First-principles data

TlFeS₂ [Cc] by r²SCAN -> ΔE_f -0.6 eV/atom
Ag₇F₅ [P-1] by HSE06 -> calculated VBM–CBM gap 0.0 eV
Ba₂ZrS₆ [P4₂/nmc] by HSE06 -> calculated E_g (direct) 2.34 eV
Ba₂Sr₂Fe₄O₉ [P4/mmm], transition: Néel by PBE force theorem, mean field -> mean-field T_N from force-theorem exchange parameters 1349 K
Ga₂HfTe₄ [R-3m] by r²SCAN -> total magnetic moment per atom 0.0 Bohr magnetons per atom
Nb₃Co₂Si [Fd-3m] by r²SCAN -> mass density 8.16 g/cm^3, decomposition energy ΔE_d (compound minus competing phases) 64 meV/atom, atomization energy per atom 5.91 eV/atom, N(E_F) 0.75 per eV per atom
SrAgGe₃ [I4mm] by r²SCAN -> volume per atom 22 A^3/atom
AgFeCl₆ [P2/m] by r²SCAN+rVV10 -> site magnetic moment (max.) 3.96 Bohr magnetons, net magnetization 0.00 T, energetic preference for ferromagnetism over the lowest-lying alternative ordering -15 meV per magnetic atom
AgCuBr₄ [P-1] by r²SCAN+rVV10 -> ΔE_f -0.3 eV/atom
AuBe₂N [P3m1] by r²SCAN -> mass density 9.44 g/cm^3, decomposition energy ΔE_d (compound minus competing phases) 126 meV/atom, atomization energy per atom 4.63 eV/atom, N(E_F) 0.09 per eV per atom
MnIn2GaO6 [P-6m2] by r²SCAN -> atomization energy per atom 4.74 eV/atom, N(E_F) 0.026 per eV per atom
K5As2O4(N3)3 [P1] by LDA -> volume per atom 17 A^3/atom
MgMoTeO6 [P21212] by PBE -> total magnetic moment per atom 0.0 Bohr magnetons per atom
Pb₂InI₅ [I4/mcm] by HSE06 -> calculated VBM–CBM gap 2.4 eV
KMgAlWO6 [P312] by r²SCAN+rVV10 -> ΔE_f -2.6 eV/atom
Sm4ThCo2B6 [R-3m] by r²SCAN -> mass density 8.37 g/cm^3, decomposition energy ΔE_d (compound minus competing phases) 11 meV/atom, N(E_F) 0.34 per eV per atom
NaMnF₄ [Cmm2] by r²SCAN+U -> ΔE_f -2.9 eV/atom
iron(II) fluoride (FeF₂) [P-31m] by r²SCAN+U -> total magnetic moment per atom 0.4 Bohr magnetons per atom; vs experiment: FeF2 (amorphous): saturation moment per atom = 1.3 μB (film, approximate; saturated at high field, below 21 K, magnetization)
TlLa5Se8 [I-4] by r²SCAN+rVV10 -> total magnetic moment per atom 0.0 Bohr magnetons per atom
BSF [P3m1] by r²SCAN+rVV10 (remark: without LO-TO splitting) -> top zone-centre optical mode 1238 cm⁻¹
Ba₂NdTaO₆ [C2/m] by r²SCAN -> volume per atom 16 A^3/atom
Ti3Ni4 [R-3] by PBE -> mass density 6.80 g/cm^3, decomposition energy ΔE_d (compound minus competing phases) 10 meV/atom, atomization energy per atom 5.40 eV/atom, N(E_F) 0.73 per eV per atom
diaspore (aluminum oxyhydroxide) [Pnma] by PBE -> volume per atom 8 A^3/atom; vs experiment: volume = 7.37 Å³/atom (diffraction)
Mn₂As₂O₅ [C2] by r²SCAN+U -> ΔE_f -1.6 eV/atom